DFT results

Mg3Si2Te6 (space group P-31c, no. 163)
functional: G0W0 from r2SCAN, before the exciton
calculated QP gap Eg (G₀W₀, no e–h interaction): 2.49 eV

Zn2GeSe4 (space group I-42m, no. 121)
functional: r2SCAN+rVV10
Fröhlich αh: 1.11
hole Fröhlich polaron binding energy E_pol: 31.0 meV
⟨ħω_LO⟩: 28 meV
total (electronic + ionic) dielectric constant used for polaron modeling: 9.5

Dy3Hg2ZnSn2 (space group Cmcm)
functional: r²SCAN
remark: 4f levels left out
calculated bandgap: 0.00 eV

AuGa9 (space group R32)
functional: r2SCAN, for the best-conducting or the mean polarisation
lowest plasmon resonance energy (max-conductivity or avg. polarization): 13.91 eV

PbTi(BO3)2 (space group R-3, no. 148)
functional: r²SCAN
calculated density: 5.42 g/cm^3
energy above the convex hull of competing phases: 12 meV per atom
atomisation energy per atom: 6.27 eV/atom

PrBiO3 (space group Pnma, no. 62)
functional: r2SCAN, of the electrons alone, at long wavelengths
refr. index: 2.216
birefringence Δn: 0.072

CaSn3 (space group Pm-3m)
functional: isotropic Eliashberg theory in PBEsol
superconducting transition temperature from isotropic Eliashberg theory: 0.1 K

Hg2GeSe4 (space group I-4, no. 82)
functional: r2SCAN+rVV10
m*_DOS,e: 0.10 m0
m*e along the lightest axis: 0.10 m0
effective electron mass mn* in the direction of largest mass: 0.12 m0
interband spacing to the next-higher band at the electron band edge: 1.61 eV
m*_DOS,h: 1.61 m0
smallest principal effective mass of holes: 0.67 m0

GaAsH2Cl2 (space group Imm2, no. 44)
functional: r2SCAN+D4
volume per atom: 21.1 Å³ per atom

BiNbO4 (space group P2/c, no. 13)
functional: r²SCAN
electron effective mass m*: 1.48 m0

KNa2PO4 (space group Pmn21)
functional: r2SCAN+rVV10
volume per atom: 14.0 Å³ per atom

TaFeP (space group F-43m, no. 216), temperature: 300
functional: r²SCAN
4ph scattering rate Γ_4ph normalised by the total rate for heat-carrying modes at 300 K (BTE with r2SCAN force constants): 4 %
phonon mean-free-path at a normalised accumulated thermal conductivity of 0.5 at 300 K (Peierls–Boltzmann equation, r²SCAN): 134.9 nm

Zr2CSe MAX phase
functional: PBEsol
thermal pressure coefficient at 300 K (PBEsol): 3.32 MPa/K
magnitude of the PBEsol isochoric thermal pressure coefficient γV at 300 K: 3.32 MPa/K

SrCoSi3 (space group I4mm, no. 107), compare: mixture
functional: PBEsol
V0 (PBEsol): 16.42 Å³ per atom
PBEsol formation energy: -0.505 eV/atom

PbLaO2Cl (space group Cmcm)
functional: DD-RSH-CAM with spin-orbit coupling
calculated bandgap: 4.70 eV

LaAgO2 (space group I41/amd, no. 141)
functional: r2SCAN, averaged at 300 K
direction-averaged hole mass: 2.36 m0

ZrTi2S6 (space group C2/m, no. 12)
functional: r2SCAN+D4
calculated lowest direct bandgap: 0.74 eV

rutile MgF2 (space group P42/mnm), temperature: 300
functional: r²SCAN
lattice thermal conductivity along the most conductive direction at 300 K (BTE, r2SCAN): 29.60 W m⁻¹ K⁻¹
minimum over directions of the r2SCAN lattice thermal conductivity (LTC) at 300 K: 18.67 W m⁻¹ K⁻¹
κL,max/κL,min (r2SCAN, 300 K): 1.6
isotopically pure average lattice thermal conductivity at 300 K (r2SCAN, BTE): 22.66 W m⁻¹ K⁻¹
mean ratio of phonon line width to phonon frequency at 300 K (DFT-BTE, r2SCAN): 1.2 %
phonon mean-free-path at a normalised accumulated thermal conductivity of 0.5 at 300 K (Peierls–Boltzmann equation, r²SCAN): 15.5 nm

zinc-blende ZnSe
functional: HSE06
calculated bandgap: 2.33 eV
experiment: band gap = 2.58 eV (sphalerite, at Γ)

Li2AuSn (space group F-43m, no. 216)
functional: PBEsol
resistivity ρ at 300 K: 10.0 μΩ-cm

Rb3TeO3F3 (space group R3, no. 146)
functional: r2SCAN, for one domain at 0 K
abs(d33): 15.2 pC/N

Rb4WRe2O12 (space group C2, no. 5)
functional: r²SCAN
volume per atom: 20.9 Å³ per atom

Ba3HfSiSe7 (space group P63, no. 173), temperature: 300
functional: r2SCAN+rVV10
lattice thermal conductivity along the c axis at 300 K (BTE, r2SCAN): 1.48 W m⁻¹ K⁻¹

CuInGe2P4 (space group Pc, no. 7)
functional: r²SCAN
E_form: -0.19 eV/atom

LaAlBr (space group P-3m1, no. 164)
functional: r2SCAN+rVV10
E_form: -1.32 eV/atom

Ba2TiSi2O8 (space group P4bm)
functional: G0W0 from r2SCAN
minimum direct gap from r²SCAN-based G₀W₀: 7.13 eV
offset of the smallest direct gap above the band gap in G0W0 starting from r2SCAN: 0.07 eV

Li6BeO4 (space group P-4m2, no. 115)
functional: r²SCAN
calculated bandgap: 5.88 eV

Sn(NH3)Br2 (space group Cm, no. 8)
functional: the Bethe-Salpeter equation (on r2SCAN's bands)
BSE-calculated electron–hole binding energy of the lowest-lying spin-singlet exciton: 0.523 eV
energy of the first bright exciton relative to the lowest singlet exciton: 0.000 meV
total oscillator strength of the lowest bright exciton: 5.31 per nm³
polarization-maximized oscillator strength of the lowest bright excitonic transition: 15.9 per nm³
exciton singlet–triplet splitting: 569.3 meV

Li2SO4·H2O (space group P21)
functional: r²SCAN
volume per atom: 10.2 Å³ per atom
experiment: volume = 10.33 Å³/atom (diffraction)

WOI4 (space group I4/m, no. 87)
functional: HSE06
calculated bandgap: 0.12 eV

Sm2AlGe2 (space group P4/mbm, no. 127)
functional: a learned potential, Reuss's bound at 300 K, on a structure that the potential relaxed and DFT didn't
bulk modulus in the Reuss approximation at 300 K computed with a machine-learned force field: 71 GPa

Tl2O (space group P63/mmc, no. 194)
functional: HSE06+D3
calculated lowest direct bandgap: 0.94 eV
calculated density: 10.77 g/cm^3
energy above the convex hull of competing phases: 43 meV per atom
experiment: Tl2O (rhombohedral, R-3m): density = 10.36 g/cm³